{"compound": "MgSnS3", "space_group": "R3m", "system": "keeping the MnSnS3 lattice", "method": "rev-vdW-DF2", "mean nearest-neighbour distance [angstrom]": 2.496, "average nearest-neighbor distance at the 6-coordinate Mg site [angstrom]": 2.624}
{"compound": "Ni7Al2Ga2", "space_group": "P-6m2", "method": "MACE-MPA-0 (machine-learned potential)", "volume per atom [Å³ per atom]": 12.5}
{"compound": "TaW6Mo", "space_group": "P2/m", "system": "under biaxial strain of -1% in the (001) plane", "method": "WC", "mean density of states in a window of roughly ±0.2 eV centred on E_F [states/eV per atom]": 0.423}
{"compound": "Sc4InB2N7", "space_group": "Cm", "method": "DFT-PBE", "lattice parameter along the a axis [angstrom]": 13.46, "cell parameter along the b axis [angstrom]": 3.017, "unit-cell parameter c [angstrom]": 8.387, "mass density [g/cm^3]": 4.150, "mean nearest-neighbour distance [angstrom]": 1.869, "angle between the a and c axes of the conventional cell [deg]": 103.1}
{"compound": "alpha-quartz silicon dioxide", "system": "under biaxial strain of -2% in the (0001) plane", "method": "non-SCC DFTB (tight binding)", "total energy per atom referenced to zero strain [meV per atom]": 2.460, "average of the two in-plane principal stresses (tension taken as positive) [GPa]": -1.671}
{"compound": "Sr2GeMnO6", "space_group": "P-3m1", "method": "MACE-MPA-0 (machine-learned potential)", "remark": "not the ground state", "volume per atom [Å³ per atom]": 13.0}
{"compound": "Sr2TiFeO6", "space_group": "P4/mmm", "method": "DFT-HSE06", "calculated energy gap [eV]": 0.00}
{"compound": "ZrSiC2", "space_group": "P3m1", "method": "DFT-PBEsol", "direction-averaged hole mass m_h (harmonic mean) [m0]": 0.566}
{"compound": "Fe3Ga", "space_group": "Fm-3m", "system": "on the lattice of Fe3Si", "method": "DFT-PBE", "mean density of states in a window of roughly ±0.2 eV centred on E_F [states/eV per atom]": 0.875, "Fermi-surface average of v_F [10⁵ m/s]": 2.292, "spin polarization near E_F [%]": -11.38, "maximum local spin moment [μ_B]": 2.277, "measured": "unstrained Fe3Ga (Fm-3m): ordered moment 1.7 μB (for Fe)"}
{"compound": "PtNi2GeSi2", "space_group": "Pmm2", "method": "DFT-PBEsol", "longest Si–X distance (X = first-shell neighbor) [angstrom]": 2.801}
{"compound": "TaPtS4", "system": "2D slab, biaxially strained in plane by +3%", "method": "RPBE+SOC", "mean density of states in a window of roughly ±0.2 eV centred on E_F [states/eV per atom]": 0.568}
{"compound": "AgCuAu2Sn2", "space_group": "Immm", "system": "uniaxial strain ε = -1.5% along [001]", "method": "PBE+rVV10L", "mean density of states in a window of roughly ±0.2 eV centred on E_F [states/eV per atom]": 0.339}
{"compound": "Ti2RuCu", "space_group": "P21/m", "method": "PET-OMat-S (machine-learned potential)", "modulus of rigidity (Hill average) [GPa]": 52.26, "E_VRH [GPa]": 138.6}
{"compound": "14H-silicon carbide", "space_group": "P3m1", "system": "(0001) plane strained biaxially by +3%, remaining dimensions unchanged", "method": "GFN1-xTB (tight binding)", "m_e* [m0]": 0.65, "measured": "unstrained SiC (α, P63mc): electron mass 0.6 m_e (averaged effective mass)"}
{"compound": "K2SeBr6", "space_group": "Fm-3m", "method": "PBE0@PBE", "calculated direct band gap [eV]": 3.728}
{"compound": "Al3PAs2", "space_group": "Imm2", "method": "DFT-PBE", "bulk modulus [GPa]": 72}
{"compound": "SnGe", "space_group": "Fmmm", "system": "shear strain of +2.25% between the [010] and [100] directions", "method": "DFT-PBE", "calculated energy gap [eV]": 0.00}
{"compound": "RuNiAl2", "space_group": "P4/mmm", "method": "PW91", "c13 [GPa]": 122.5, "c33 [GPa]": 318.9, "c44 [GPa]": 112.8}
{"compound": "manganese antimonide (MnSb)", "space_group": "P63/mmc", "system": "Pnma starting geometry", "method": "DFT-r2SCAN", "mean density of states in a window of roughly ±0.4 eV centred on E_F [states/eV per atom]": 0.421, "spin polarization near E_F [%]": 5.21, "maximum local spin moment [μ_B]": 3.462, "measured": "ordered moment 3.3 μB (powder, for Mn, 293 K, form factor extrapolated to H = 0, neutron diffraction)"}
{"compound": "Cd3ZnSe4", "space_group": "Cm", "system": "+1% biaxial strain in the (010) plane", "method": "GLLB-SC", "direction-averaged hole mass m_h (harmonic mean) [m0]": 0.282}
{"compound": "rock-salt indium(III) nitride", "space_group": "Fm-3m", "method": "DFT (LDA)", "longitudinal wave velocity of the polycrystalline aggregate [km/s]": 6.244, "v_t (polycrystal) [km/s]": 3.570, "Debye temperature derived from elastic moduli [K]": 510.3, "measured": "InN (P63mc): Debye temperature 660 K (calorimetric, fit over narrow temperature range, heat capacity Debye fit)"}
{"compound": "GeSiCSn", "space_group": "Pmm2", "method": "MACE-MPA-0 (machine-learned potential)", "remark": "doubtful: it relaxed to a cell whose proportions differ from the given one's by over 8%", "volume per atom [Å³ per atom]": 18.1}
{"compound": "Ru3Ir", "space_group": "P-3m1", "system": "under biaxial strain of -2% in the (11-20) plane", "method": "PET-OMat-S (machine-learned potential)", "volume per atom [Å³ per atom]": 13.6}
{"compound": "Cs2NaInI6", "space_group": "P4/mmm", "system": "P = 1.5 GPa", "method": "PET-MAD-S 1.6 (machine-learned potential)", "volume per atom [Å³ per atom]": 40.8}
{"compound": "h-ScN", "space_group": "P63/mmc", "method": "DFT-HSE06", "calculated energy gap [eV]": 1.49, "measured": "ScN (Fm-3m): band gap 0.9 eV"}
{"compound": "InGaPAs", "space_group": "Pm", "method": "DFT (LDA)", "volume per atom [Å³ per atom]": 23.5}
{"compound": "HfZr2NbN4", "space_group": "R3m", "system": "uniaxial strain ε = -0.75% along [0001]", "method": "DFT-PBEsol", "lattice parameter along the a axis [angstrom]": 3.188, "unit-cell parameter c [angstrom]": 30.86, "mass density [g/cm^3]": 9.354, "mean nearest-neighbour distance [angstrom]": 2.232, "minimum distance from Nb to its nearest neighbors [angstrom]": 2.212, "longest Nb–X distance (X = first-shell neighbor) [angstrom]": 2.240}
{"compound": "copper gallium oxide (CuGaO2)", "space_group": "P3m1", "system": "P = 2 GPa", "method": "DFT-PBE", "volume per atom [Å³ per atom]": 12.2, "measured": "CuGaO2 (R-3m) at ambient pressure: volume 11.32 Å³/atom (diffraction)"}
{"compound": "RbGaO2", "space_group": "Fd-3m", "system": "under biaxial strain of -2% in the (001) plane", "method": "DFT (LDA)", "remark": "doubtful", "direction-averaged hole mass m_h (harmonic mean) [m0]": 1.760}
{"compound": "bcc iron", "space_group": "Im-3m", "method": "DFT-PBEsol", "magnetic moment per atom [μB per atom]": 2.13, "measured": "saturation moment per atom 2.2 μB (bulk)"}
{"compound": "B2NP", "space_group": "R3m", "method": "DFT (LDA)", "calculated direct band gap [eV]": 1.527}
{"compound": "wurtzite indium(III) arsenide", "space_group": "P63mc", "system": "uniaxial strain ε = +1% along [1-100]", "method": "PET-OMAD-S (machine-learned potential)", "lowest zone-center optical phonon frequency (negative if imaginary) [cm⁻¹]": 38.84}